{"formula": "AuSr2Sb", "sg": "Amm2", "xc": "DFT-LDA", "energy per atom referenced to the Fm-3m structure [meV per atom]": 38.27, "shear modulus (VRH average) [GPa]": 23.84, "modulus of elasticity (Hill average) [GPa]": 61.67, "Poisson's ratio (Voigt–Reuss–Hill average)": 0.293, "polycrystalline longitudinal elastic wave velocity vl [km/s]": 3.421, "polycrystalline transverse sound velocity [km/s]": 1.850}
{"formula": "GaCd2CuSe4", "sg": "I-4", "case": "in the CuCd2GaS4 lattice", "xc": "HSE12s", "remark": "without LO-TO splitting", "top zone-centre optical mode [1/cm]": 305}
{"formula": "Ca3La3Rh3Pd2Pt", "sg": "C2", "xc": "PET-OMat-S (machine-learned potential)", "shear modulus (VRH average) [GPa]": 23.98, "modulus of elasticity (Hill average) [GPa]": 63.76, "highest zone-center phonon frequency of the computed cell [1/cm]": 184.7, "mixing energy relative to CaLaRhPt and CaLaRhPd in the Amm2 structure [meV per atom]": -1.403, "Poisson's ratio (Voigt–Reuss–Hill average)": 0.329, "polycrystalline longitudinal elastic wave velocity vl [km/s]": 3.597}
{"formula": "rock-salt NaF", "sg": "Fm-3m", "xc": "DFT (PBEsol)", "volume [Å³/atom]": 12, "measured": "volume = 12.44 Å³/atom (303 K, diffraction)"}
{"formula": "ZrRuTe", "sg": "F-43m", "case": "+2.4% uniaxial strain along [111], other dimensions held", "xc": "HSE06 hybrid DFT", "calculated minimum direct energy gap [eV]": 1.658, "E_strained − E_unstrained [meV per atom]": 8.444, "σ (uniaxial, tension positive) [GPa]": 5.587}
{"formula": "Ni3Al2As", "sg": "R-3m", "xc": "MACE-MPA-0 (machine-learned potential)", "B0 [GPa]": 133}
{"formula": "Au3Ba", "sg": "R-3m", "xc": "HSEsol", "volume [Å³/atom]": 26}
{"formula": "HfGeS", "sg": "P4/nmm", "xc": "PET-OMAD-S (machine-learned potential)", "remark": "without LO-TO splitting", "top zone-centre optical mode [1/cm]": 294}